First-principles data

Formula; Space group; System; expt.; Functional; Remark; Volume [Å³ per atom]
trigonal Al5 As3 In1 P3; P3m1; -2% biaxial strain parallel to (0001); -; r²SCAN+D3(BJ); -; 21.6
trigonal Ge1 Pb9 Sn2; P3m1; -; -; HSE; -; 38.8
hexagonal Cu6 In1 Li1; P-6m2; -; -; r²SCAN-L; -; 13.2
RuTi2; I4/mmm; -; -; GGA-PBEsol; doubtful: it relaxed to a cell whose proportions differ from the given one's by over 8%; 14.8
tetragonal Ca1 La2 Zn1; P4/mmm; -0.8% biaxial strain parallel to (100); -; GGA-PBEsol; -; 31.1
tetragonal Br1 Na1; P42/mnm; -; Br1 Na1 (Fm-3m): volume = 26.64 Å³/atom (diffraction); AM05; -; 38.1
monoclinic As1 Au1 O5 Zr1; C2/c; -; -; SevenNet-0 (machine-learned potential); -; 15.4
tetragonal Ge1 Pb1 Se2; P4/nmm; -; -; PET-MAD-S 1.6 (machine-learned potential); -; 27.2
2H-YCuO2; P63/mmc; -0.8% uniaxial strain along [0001]; -; HSE; -; 15.3
tetragonal Ge1 Mg1 Rb2 Te4; I-42m; +1.6% biaxial strain parallel to (100); -; DFT-LDA; -; 33.4
cubic AlP; -; under uniaxial strain of +1.2% in the [111] direction; -; PET-OMat-S+D3(BJ) (machine-learned potential); -; 20.4
W2Ru2CuAl3; P4mm; -; -; DFT-LDA; -; 14.1
tetragonal H2 La1 O2 Y1; P-4m2; -; -; GGA-PBEsol; -; 13.3
orthorhombic Pb5 Se4 Te1; Immm; -; -; GGA-PBEsol; -; 29.4
L12 FePd3; -; -; -; DFT-LDA; -; 13.6
tetragonal Cu1 Hf1 Ti1; I4mm; -; -; GGA-PBEsol; -; 16.4